Computed values

cesium potassium indium antimonide CsKIn2Sb8 (space group Pmn2_1) | r2SCAN+rVV10 | maximum directional lattice thermal conductivity at 300 K from the Boltzmann transport equation with r2SCAN: 2.37 W m⁻¹ K⁻¹
SiBCP (space group P3m1) | DFT (r2SCAN) | incompressibility: 191 GPa
LaY3Rh3PtSbTe3 (space group P63mc) | r2SCAN+rVV10 | volumetric mass density: 8.38 g/cc | energy above the lowest-energy combination of other phases: 52 meV per atom | cohesive energy Ec: 5.51 eV/atom | density of states at the Fermi energy: 0.13 per eV per atom
zinc beryllium nitride ZnBe2N2 (space group R-3m) | hybrid DFT (HSE06) | theoretical smallest valence-to-conduction band separation at the same k-point: 2.88 eV | volumetric mass density: 4.17 g/cc | energy above the lowest-energy combination of other phases: 160 meV per atom
PoS2 (space group R-3m) | r2SCAN+D4 | theoretical smallest valence-to-conduction band separation at the same k-point: 1.03 eV
Pt5P5HS5Cl2 (space group Cc) | DFT (r2SCAN) | volumetric mass density: 6.08 g/cc | energy above the lowest-energy combination of other phases: 7 meV per atom | cohesive energy Ec: 4.26 eV/atom
BiSbAs2 (space group Pm) | r2SCAN+rVV10 | magnetic moment: 0.0 μB/atom
calcium indium selenide CaInSe2 (space group Fd-3m) | r2SCAN+rVV10 | Drude plasma frequency for E ∥ a: 2.01 eV | ωp,b: 2.01 eV | Drude plasma frequency for E ∥ c: 2.01 eV | highest Drude plasma frequency along any direction: 2.01 eV
barium platinum antimonide BaPtSb (space group P-6m2) | r2SCAN+rVV10 | theoretical VBM–CBM gap: 0.0 eV; vs experimental value: band gap = 0 eV (a metal, no gap)
Nb-Ni compound Nb2Ni (space group Fmmm) | DFT (r2SCAN) | percentage of the positive CTE contribution offset by negative-Grüneisen modes at 300 K (r2SCAN): 0.00 % | fully quasi-harmonic mean linear thermal expansivity at T = 300 K computed with r2SCAN: 8.9 ×10⁻⁶ K⁻¹ | thermal stress σth per kelvin on Si (α from r2SCAN): 1.57 MPa/K
cesium palladium telluride CsPdTe (space group Pnma) | DFT (PBEsol) | volume: 35 Å³ per atom
Ni4InO8 (space group R-3m) | DFT (r2SCAN) (remark: the magnetic order is undecided) | highest magnetic moment on any atom: 1.63 μB | spontaneous magnetization: 0.00 T | magnitude of the spin polarisation of the Fermi-level density of states: 0.00 %
NbNF (space group P4/mmm) | DFT (r2SCAN) | width of the transparency window above the lowest plasmon: 0.31 eV | spectral width of the hyperbolic region: 0.82 eV | chroma in the L*a*b* color space: 53 | CIELAB L*: 75 | a* (CIE 1976 L*a*b*): -6 | b*: 53
Cr2SiO5 (space group P-1), (001) surface | DFT (r2SCAN) | ionization energy: 5.7 eV
titanium vanadium oxide TiV2O6 (space group P4_2/m) | r2SCAN+U | modulus of rigidity: 104 GPa | tensile modulus: 268 GPa
GeAsSe (space group Pnna) | r2SCAN+D4 | modulus of rigidity: 16 GPa | tensile modulus: 40 GPa
lead hafnium tin oxide Pb3HfSn2O9 (space group P-3) | Meep, on r2SCAN+rVV10 with the gap of HSE06 | extinction ratio of the wire-grid polariser at a wavelength of 193 nm: 51.7 dB | wire-grid polarizer transmittance at 193 nm: 27 %
orthorhombic zinc germanium dinitride (space group Pna2_1), temperature: 300, grain: 20 | Boltzmann equation in r2SCAN | mean κ_lat at T = 300 K obtained by solving the phonon Boltzmann equation with r2SCAN force constants: 64.44 W m⁻¹ K⁻¹ | minimum principal component of κph(300 K) from the BTE at the r²SCAN level: 62.39 W m⁻¹ K⁻¹ | max-to-min anisotropy ratio of the phonon thermal conductivity at 300 K from r²SCAN BTE calculations: 1.09 | average phonon linewidth-to-frequency ratio at 300 K from the Boltzmann transport equation with r2SCAN: 0.72 % | wave-like tunneling fraction of the lattice thermal conductivity at 300 K from the Boltzmann transport equation with r2SCAN: 0.31 % | r²SCAN κl,avg at T = 300 K and grain size d = 20 nm: 6.8 W m⁻¹ K⁻¹
manganese iron oxide MnFe2O5 (space group Cc) | r2SCAN+U | formation enthalpy: -1.7 eV/atom
Zr2Co2SnTe (space group I-42d) | r2SCAN+rVV10 | formation enthalpy: -0.7 eV/atom
TaMo2Si6 (space group I4/mmm), (107) surface | DFT (r2SCAN) | specific surface energy: 2.3 J/m²
lanthanum cobaltate (space group R-3c), temperature: 300, grain: 20 | Boltzmann equation in PET-MAD, on a structure that the potential relaxed and DFT didn't | coherence fraction κC/κL at 300 K (MLIP, BTE): 20.96 % | relative contribution of four-phonon processes to the scattering of heat-carrying modes at 300 K, from the Boltzmann transport equation with a machine-learned potential: 19.7 % | cutoff MFP giving half of the total lattice thermal conductivity at 300 K by the BTE with a machine-learned force field: 1.8 nm | κ_lat (a axis, 300 K, MLIP-BTE): 1.79 W m⁻¹ K⁻¹ | MLIP-based phonon thermal conductivity in the b direction at 300 K from Boltzmann transport theory: 1.79 W m⁻¹ K⁻¹ | c-axis phonon thermal conductivity κph at T = 300 K (Boltzmann transport equation, MLFF): 2.37 W m⁻¹ K⁻¹; vs experimental value: thermal conductivity = 1 W/(m K) (300 K)
ordered Ga0.5Al0.5F3 (space group R-3) | hybrid DFT (HSE06) | theoretical smallest valence-to-conduction band separation at the same k-point: 8.93 eV
Hf3Al3C5 (space group R3m) | DFT (r2SCAN) | volumetric mass density: 8.56 g/cc | energy above the lowest-energy combination of other phases: 29 meV per atom | cohesive energy Ec: 6.86 eV/atom | density of states at the Fermi energy: 0.08 per eV per atom